InGaAlSb3 (C2221) was studied in PBEsol, where its conduction-band effective mass equals 0.02 mₑ.
Within HSE06, ScAgTe2 (R3m) is found to have a computed bandgap of 1.02 eV.
Within LDA+U, tetragonal Sc₂VPO₈ (I4̄m2, No. 119) (remark: doubtful: it includes the strain energy of another functional's geometry) is found to have an excess enthalpy over a mechanical mixture of I41/amd ScVO₄ and I41/amd ScPO₄ of 3.947 meV/atom.
Within r2SCAN, zinc blende boron monoarsenide (sheared by +3.6% between the [110] and [001] axes) is found to have a lowest q = 0 optical phonon frequency ν_opt (minus sign if imaginary) of 680.3 1/cm, an average lattice thermal conductivity at 300 K of 1341 W m⁻¹ K⁻¹ and an average lattice thermal conductivity of the isotopically pure crystal at 300 K of 1573 W m⁻¹ K⁻¹. In experiments on unstrained BAs (F-43m), the thermal conductivity is 1000 W/(m K).
tetragonal GaAl₂P₂Sb (I4̄m2, No. 119) (under an applied pressure of 2 GPa) was studied in r2SCAN (remark: without LO-TO splitting), where its ω_max(Γ) equals 433 1/cm.
cubic MgScCuZn (F4̄3m, No. 216) was studied in PBEsol, where its density of states within about 0.2 eV of the Fermi energy equals 0.533 states/eV per atom, its average electron speed at the Fermi level equals 5.271 10⁵ m/s, its G_VRH equals 45.38 GPa, its aggregate Young's modulus Y (VRH) equals 114.8 GPa, its elastic constant C11 equals 114.1 GPa and its elastic constant C12 equals 64.89 GPa.
Within r2SCAN, tetragonal ordered AgGa₀.₅Al₀.₅Se₂ (I4̄, No. 82) is found to have a formation energy from the elements of -0.64 eV/atom.
orthorhombic VAg (Pmma, No. 51) was studied in MACE-MPA-0 (machine-learned potential), where its lowest q = 0 optical phonon frequency ν_opt (minus sign if imaginary) equals -27.19 1/cm.
Within optB86b-vdW, rhombohedral ordered In₀.₂₅Ga₀.₇₅P (R3m, No. 160) is found to have a computed direct gap E_g,dir of 0.919 eV.
Within HISS, tetragonal LaGeS (P4/nmm, No. 129) is found to have a computed bandgap of 0.00 eV.
CsCl-type LiPd (+1% (111) biaxial strain) was studied in LDA (remark: without LO-TO splitting), where its ω_max(Γ) equals 418 1/cm.
monoclinic Hf₄Ga₃Si₅ (Cm, No. 8) was studied in PBEsol, where its V/N equals 16.4 Å³/atom.
tetragonal NiPtB₂ (I4̄m2, No. 119) (under an applied pressure of 4.5 GPa) was studied in r2SCAN-L, where its V/N equals 12.2 Å³/atom.
rhombohedral Rb₃LuBr₆ (R3̄, No. 148) was studied in HSE06, where its computed bandgap equals 5.54 eV.
Within HSE12, rhombohedral OsGaCl₆ (R3̄m, No. 166) (remark: not the ground state) is found to have a computed bandgap of 1.40 eV.
Within r2SCAN, monoclinic ordered Si₀.₅Ge₀.₅ (P2₁, No. 4) (remark: without LO-TO splitting) is found to have an ω_max(Γ) of 472 1/cm. In the lab, Si0.5Ge0.5 (diamond-type random alloy, Fd-3m) shows a highest zone-centre phonon of 490 cm⁻¹ (film, 300 K, Raman scattering).
Within PET-OMat-S (machine-learned potential), tetragonal V₂Pd (P4/nmm, No. 129) (under an applied pressure of 4 GPa) (remark: without LO-TO splitting) is found to have an ω_max(Γ) of 316 1/cm.
Within PBEsol, HfZr2Cu (P4/mmm) (on the lattice of HfZr2Ag) is found to have an electron-phonon resistivity at 300 K of 41.0 μΩ·cm.
NaPH2 (Imm2) was studied in r2SCAN, where its computed direct gap E_g,dir equals 2.468 eV.
orthorhombic CaSnSb₂O₈ (Cmmm, No. 65) was studied in r2SCAN, where its conduction-band effective mass equals 0.27 mₑ.
tetragonal CaCoSn (P4/nmm, No. 129) was studied in PBEsol, where its V/N equals 21.5 Å³/atom.
monoclinic SrCa₅Te₆ (C2/m, No. 12) was studied in MACE-MPA-0 (machine-learned potential), where its bulk modulus B_0 equals 34 GPa.
trigonal MgZn₂S₂Te (P3m1, No. 156) was studied in PBEsol, where its direction-averaged hole mass m_h (harmonic mean) equals 0.266 mₑ, its G_VRH equals 24.12 GPa, its aggregate Young's modulus Y (VRH) equals 63.67 GPa, its elastic constant C11 equals 98.79 GPa and its elastic constant C12 equals 42.46 GPa.
Within r2SCAN-L, rhombohedral MgY₂HfO₆ (R3̄, No. 148) is found to have a computed direct gap E_g,dir of 4.783 eV.
rhombohedral SrMgAsCl (R3m, No. 160) was studied in r2SCAN, where its theoretical density equals 3.277 g/cm³, its mean NN distance equals 2.785 Å, its a equals 4.312 Å, its unit-cell parameter c equals 20.99 Å and its mean Mg-site bond distance (CN = 6) equals 3.135 Å.
monoclinic NaZrAsO₅ (C2/c, No. 15) was studied in PBEsol, where its bulk modulus B_0 equals 66 GPa.
rhombohedral ordered CaS₀.₅Se₀.₅ (R3̄m, No. 166) (uniaxially strained by +1.5% along [0001]) was studied in r2SCAN, where its V/N equals 24.9 Å³/atom.
Within PBEsol, orthorhombic Ca₂ThTe₃S (Amm2, No. 38) is found to have a transverse acoustic velocity v_T in polycrystalline form of 1.940 km s⁻¹ and an elastic Debye temperature θ_D of 199.1 K.
Within HSE06, rhombohedral ordered Si₀.₅Ge₀.₁₂₅Sn₀.₃₇₅ (R3m, No. 160) is found to have a computed bandgap of 0.00 eV.
cubic VPt₂Al (Fm3̄m, No. 225) was studied in PBEsol, where its density of states within about 0.2 eV of the Fermi energy equals 1.175 states/eV per atom, its average electron speed at the Fermi level equals 2.587 10⁵ m/s, its near-E_F spin polarization equals 46.03 % and its largest single-site spin moment (m_max) equals 1.481 μB.
Within PBEsol, monoclinic scandium orthoarsenate (ScAsO₄) (P2₁/c, No. 14) is found to have a static dielectric constant ε_0 of 25.7.
Within PBEsol, tetragonal Pb₂GaNbO₆ (P4/mmm, No. 123) is found to have an elastic Debye temperature θ_D of 460.1 K.